{"formula": "GdFe2SiC", "sg": "Cmcm", "xc": "r²SCAN", "largest atomic moment [μB]": 6.96, "magnetisation [T]": 0.00, "size of the spin polarisation at Fermi level [%]": 0.00, "lead of parallel spins over the best other order [meV per magnetic atom]": -91}
{"formula": "Ba7SrCu24O32", "sg": "Fmmm", "xc": "r2SCAN+U", "largest atomic moment [μB]": 0.62, "magnetisation [T]": 0.00}
{"formula": "CaMg28Cr2SnO32", "sg": "Fmm2", "xc": "HSE06", "remark": "the magnetic order is undecided", "largest atomic moment [μB]": 3.10, "magnetisation [T]": 0.15, "lead of parallel spins over the best other order [meV per magnetic atom]": 1}
{"formula": "MgV4Ru5", "sg": "P4/mmm", "xc": "r²SCAN", "remark": "the magnetic order is undecided", "largest atomic moment [μB]": 0.59, "magnetisation [T]": 0.12, "size of the spin polarisation at Fermi level [%]": 57, "lead of parallel spins over the best other order [meV per magnetic atom]": 0.0}
{"formula": "Sc5MgCo4", "sg": "P4/mmm", "xc": "r²SCAN", "largest atomic moment [μB]": 1.28, "magnetisation [T]": 0.10, "size of the spin polarisation at Fermi level [%]": 38, "lead of parallel spins over the best other order [meV per magnetic atom]": 6}
{"formula": "Gd11Ni4In9", "sg": "Cmmm", "xc": "r²SCAN", "remark": "the magnetic order is undecided", "largest atomic moment [μB]": 7.44, "magnetisation [T]": 0.46, "size of the spin polarisation at Fermi level [%]": 14, "lead of parallel spins over the best other order [meV per magnetic atom]": -5}
{"formula": "orthorhombic Ni4Nb2O9", "sg": "Pbcn", "xc": "r2SCAN+U", "largest atomic moment [μB]": 1.67, "magnetisation [T]": 0.00, "lead of parallel spins over the best other order [meV per magnetic atom]": -15}
{"formula": "HoFe3Ge2", "sg": "P63/mmc", "xc": "r²SCAN", "remark": "4f moments left out; the magnetic order is undecided", "largest atomic moment [μB]": 2.79, "magnetisation [T]": 0.00, "size of the spin polarisation at Fermi level [%]": 0.00, "lead of parallel spins over the best other order [meV per magnetic atom]": -3}
{"formula": "Li4Cr3Ti3Nb2O16", "sg": "Cm", "xc": "r2SCAN+U", "remark": "the magnetic order is undecided", "largest atomic moment [μB]": 2.41, "magnetisation [T]": 0.16, "lead of parallel spins over the best other order [meV per magnetic atom]": -18}
{"formula": "pyrochlore Lu2V2O7", "sg": "Fd-3m", "xc": "HSE06", "largest atomic moment [μB]": 0.82, "magnetisation [T]": 0.19, "lead of parallel spins over the best other order [meV per magnetic atom]": 5, "observed": "ordered moment 0.95 μB (powder, for V, 5 K, SQUID saturation moment per V), net moment 0.176 μB/atom (at 5 K, by magnetisation measurements, on a polycrystal)"}
{"formula": "Ag24Mg7SnF48", "sg": "P-1", "xc": "r²SCAN", "remark": "the magnetic order is undecided", "largest atomic moment [μB]": 0.53, "magnetisation [T]": 0.07, "size of the spin polarisation at Fermi level [%]": 99, "lead of parallel spins over the best other order [meV per magnetic atom]": 2}
{"formula": "Y2CrSbO7", "sg": "Imma", "xc": "r2SCAN+U", "remark": "the magnetic order is undecided", "largest atomic moment [μB]": 2.48, "magnetisation [T]": 0.26, "lead of parallel spins over the best other order [meV per magnetic atom]": 0.0, "observed": "Y2CrSbO7 (pyrochlore, Cr/Sb disordered, Fd-3m): saturation moment per atom 0.2355 μB (powder, in a saturating field, SQUID magnetometry)"}
{"formula": "Sc3MoO6", "sg": "R-3", "xc": "HSE06", "largest atomic moment [μB]": 1.68, "magnetisation [T]": 0.00, "lead of parallel spins over the best other order [meV per magnetic atom]": -4}
{"formula": "MnTaO4", "sg": "P-1", "xc": "r2SCAN+U", "largest atomic moment [μB]": 3.33, "magnetisation [T]": 0.00, "lead of parallel spins over the best other order [meV per magnetic atom]": -15}
{"formula": "Th2Mg3Cd", "sg": "P63/mmc", "xc": "r2SCAN+rVV10", "largest atomic moment [μB]": 0.26, "magnetisation [T]": 0.00, "size of the spin polarisation at Fermi level [%]": 0.00, "lead of parallel spins over the best other order [meV per magnetic atom]": -17}
{"formula": "X1-Gd2SiO5", "xc": "r²SCAN", "remark": "the magnetic order is undecided", "largest atomic moment [μB]": 6.87, "magnetisation [T]": 0.00, "lead of parallel spins over the best other order [meV per magnetic atom]": -2}
{"formula": "LaCr4N4", "sg": "I4/m", "xc": "r2SCAN+rVV10", "largest atomic moment [μB]": 2.06, "magnetisation [T]": 0.00, "size of the spin polarisation at Fermi level [%]": 0.00, "lead of parallel spins over the best other order [meV per magnetic atom]": -231}
{"formula": "BaFe3As3", "sg": "P21/m", "xc": "r²SCAN", "remark": "the magnetic order is undecided", "largest atomic moment [μB]": 2.83, "magnetisation [T]": 0.62, "size of the spin polarisation at Fermi level [%]": 4}
{"formula": "FePd2Se2", "sg": "Ibam", "xc": "r²SCAN", "largest atomic moment [μB]": 2.75, "magnetisation [T]": 0.00, "size of the spin polarisation at Fermi level [%]": 0.00, "lead of parallel spins over the best other order [meV per magnetic atom]": -85}
{"formula": "Cr4Ni15Ga", "sg": "I4/m", "xc": "r²SCAN", "largest atomic moment [μB]": 2.43, "magnetisation [T]": 0.07, "size of the spin polarisation at Fermi level [%]": 22, "lead of parallel spins over the best other order [meV per magnetic atom]": -73}
{"formula": "LiMnI3", "sg": "R-3", "xc": "r2SCAN+U", "largest atomic moment [μB]": 4.64, "magnetisation [T]": 0.00, "lead of parallel spins over the best other order [meV per magnetic atom]": -1}
{"formula": "Ta2MoS6", "sg": "Cm", "xc": "r2SCAN+rVV10", "largest atomic moment [μB]": 0.36, "magnetisation [T]": 0.00, "size of the spin polarisation at Fermi level [%]": 0.00, "lead of parallel spins over the best other order [meV per magnetic atom]": -6}
{"formula": "Ba16PO15", "sg": "Im-3m", "xc": "r2SCAN0", "largest atomic moment [μB]": 0.58, "magnetisation [T]": 0.00}
{"formula": "MnFeAl2", "sg": "Pmmm", "xc": "r²SCAN", "largest atomic moment [μB]": 3.30, "magnetisation [T]": 0.00, "size of the spin polarisation at Fermi level [%]": 0.00, "observed": "MnFeAl2 (alloy, Pm-3m): saturation moment per atom 0.4725 μB (5 K, vibrating sample magnetometry)"}
{"formula": "AlTi4Te8", "sg": "F-43m", "xc": "r2SCAN+rVV10", "largest atomic moment [μB]": 0.77, "magnetisation [T]": 0.00}
{"formula": "Eu2CuH6", "sg": "Fm-3m", "xc": "r²SCAN", "largest atomic moment [μB]": 6.61, "magnetisation [T]": 0.00, "size of the spin polarisation at Fermi level [%]": 0.00, "lead of parallel spins over the best other order [meV per magnetic atom]": -16}
{"formula": "CuZr3(P2O7)4", "sg": "P1", "xc": "PBE0", "remark": "the magnetic order is undecided", "largest atomic moment [μB]": 1.24, "magnetisation [T]": 0.06, "lead of parallel spins over the best other order [meV per magnetic atom]": 0.0}
{"formula": "Nd2MnN3", "sg": "Immm", "xc": "r²SCAN", "remark": "4f moments left out", "largest atomic moment [μB]": 2.86, "magnetisation [T]": 0.00, "lead of parallel spins over the best other order [meV per magnetic atom]": -191}
{"formula": "NiIn31Sn16Se16", "sg": "P2", "xc": "r2SCAN+rVV10", "remark": "the magnetic order is undecided", "largest atomic moment [μB]": 0.79, "magnetisation [T]": 0.00, "lead of parallel spins over the best other order [meV per magnetic atom]": -2}
{"formula": "Ba2V3O9", "sg": "P21", "xc": "r2SCAN+U", "largest atomic moment [μB]": 0.72, "magnetisation [T]": 0.00, "lead of parallel spins over the best other order [meV per magnetic atom]": -2}
{"formula": "Dy2Cd3", "sg": "Cmcm", "xc": "r²SCAN", "remark": "4f moments left out; the magnetic order is undecided", "largest atomic moment [μB]": 0.20, "magnetisation [T]": 0.00, "size of the spin polarisation at Fermi level [%]": 0.00, "lead of parallel spins over the best other order [meV per magnetic atom]": -1}
{"formula": "Y2Zr3Ge4", "sg": "Pnma", "xc": "r2SCAN+rVV10", "largest atomic moment [μB]": 0.32, "magnetisation [T]": 0.09, "size of the spin polarisation at Fermi level [%]": 11, "lead of parallel spins over the best other order [meV per magnetic atom]": 6}